Simulation summary

Ba3SSn (Pnma)
functional: r2SCAN+rVV10
net magnetic moment μ: 0.00 μB per atom

Ge5KNi10 (P4/mmm)
functional: DFT (r2SCAN)
net magnetic moment μ: 0.00 μB per atom

Al3Pd4Sn (P2_1)
functional: DFT (PBEsol)
net magnetic moment μ: 0.00 μB per atom

Ge11Se4TcTe8 (P3m1)
functional: r2SCAN+rVV10
net magnetic moment μ: 0.04 μB per atom

CdMgO5Zn3 (P2_1/c)
functional: hybrid DFT (HSE06)
net magnetic moment μ: 0.00 μB per atom

diiron silicide (P-3m1)
functional: DFT (r2SCAN)
net magnetic moment μ: 0.00 μB per atom

Zn3C4H4Cl6 (P-1)
functional: DFT (r2SCAN)
net magnetic moment μ: 0.00 μB per atom

Ba4HI2Lu3O7 (P2_1)
functional: DFT (r2SCAN)
net magnetic moment μ: 0.00 μB per atom

ordered Ge0.4Si0.6 (P4_12_12)
functional: r2SCAN+rVV10
net magnetic moment μ: 0.00 μB per atom

dinickel silicide (P-3m1)
functional: DFT (r2SCAN)
net magnetic moment μ: 0.00 μB per atom

CsS4Ta26 (P4/mmm)
functional: DFT (r2SCAN)
net magnetic moment μ: 0.00 μB per atom

Al7Ga2 (P-3m1)
functional: DFT (r2SCAN)
net magnetic moment μ: 0.00 μB per atom

CsRbSc6Hf4N12 (P2/m)
functional: DFT (PBEsol)
net magnetic moment μ: 0.00 μB per atom

Bi3Ca2F20K3Sr2 (Amm2)
functional: DFT (r2SCAN)
net magnetic moment μ: 0.00 μB per atom

Hf2N2Se (P-3m1)
functional: hybrid DFT (HSE06)
net magnetic moment μ: 0.00 μB per atom

Ca9Li2Ni4O32PbSi8 (P1)
functional: DFT (r2SCAN)
remark: the magnetic order is undecided
net magnetic moment μ: 0.07 μB per atom

SrHg2In (Cmcm)
functional: r2SCAN+rVV10
net magnetic moment μ: 0.00 μB per atom

Hf15SnO10N14 (P1)
functional: DFT (r2SCAN)
net magnetic moment μ: 0.00 μB per atom

MnNiO2 (R-3m)
functional: r2SCAN+U
net magnetic moment μ: 0.00 μB per atom

LiCuO2 (P-1)
functional: r2SCAN+U
net magnetic moment μ: 0.00 μB per atom

Hf7O48RhV7W5 (P1)
functional: DFT (r2SCAN)
net magnetic moment μ: 0.00 μB per atom

Cu24Dy4Na3O32Pd (Imm2)
functional: r2SCAN+U
remark: 4f moments left out; the magnetic order is undecided
net magnetic moment μ: 0.02 μB per atom

Hf16Mg15N32W (Pmm2)
functional: DFT (r2SCAN)
net magnetic moment μ: 0.02 μB per atom

Sb3ScTe6 (R-3m)
functional: r2SCAN+rVV10
net magnetic moment μ: 0.00 μB per atom

B16BeN16 (P3m1)
functional: DFT (r2SCAN)
net magnetic moment μ: 0.00 μB per atom

FePt2V (P4/mmm)
functional: DFT (r2SCAN)
net magnetic moment μ: 0.00 μB per atom

BErNi4 (P6/mmm)
functional: DFT (r2SCAN)
remark: 4f moments left out
net magnetic moment μ: 0.00 μB per atom
experimental value: saturation moment per atom 1.283 μB (polycrystal, magnetization)

Ti8Re2Os7Si2 (I4/mmm)
functional: DFT (r2SCAN)
net magnetic moment μ: 0.00 μB per atom

cuprous tetrafluoroborate (Pbca)
functional: r2SCAN+rVV10
net magnetic moment μ: 0.00 μB per atom

Co2FeMn (Fm-3m)
functional: DFT (r2SCAN)
net magnetic moment μ: 2.28 μB per atom

silver potassium carbonate (Ibca)
functional: DFT (r2SCAN)
net magnetic moment μ: 0.00 μB per atom

Re2B (I4/mcm)
functional: DFT (r2SCAN)
net magnetic moment μ: 0.00 μB per atom